First-principles data

## half-Heusler ScAuSn (F-43m)
HSE06 results
theoretical band gap: 0.34 eV

## ZnCd₃S₄ (Cm)
LDA results
theoretical band gap: 1.00 eV

## IGZO (InGaZnO₄) (R3m)
PBE results
theoretical band gap: 1.21 eV
observed: InGaZnO4 (R-3m): band gap 3.5 eV (single crystal)

## ZnK₄As₂ (R3̄m)
PBE0@PBE results
theoretical band gap: 2.08 eV

## BiSbSe₃ (Pnma)
HSE06@PBE results
theoretical band gap: 1.28 eV

## 2H-WSSe (P6₃mc)
HSE06 results
theoretical band gap: 1.29 eV
observed: WSSe (P3m1): optical gap 1.89 eV (film, 1 layer, 4 K, reflectance contrast and photoluminescence)

## SnSi2GeO8 (P-1)
PBE0@PBE results
theoretical band gap: 5.26 eV

## zinc-blende InP (F-43m), (110) surface, 8.3 Å film
HSE06@PBE results
theoretical band gap: 1.93 eV
observed: bulk InP (sphalerite, F-43m): band gap 1.35 eV (at Γ)

## Sn₄Se₇S (R3m)
HSE06@PBE results
theoretical band gap: 0.96 eV

## zinc-blende ZnS (F-43m)
PBE0@PBE results
theoretical band gap: 3.88 eV
observed: band gap 3.68 eV (cubic, 298 K)

## BiCoTi (F4̄3m)
HSEsol results
theoretical band gap: 1.16 eV

## Be₂K₂AsP(112̄0) surface (P6̄m2), 3.8 Å thick film
HSE06@PBE results
theoretical band gap: 2.22 eV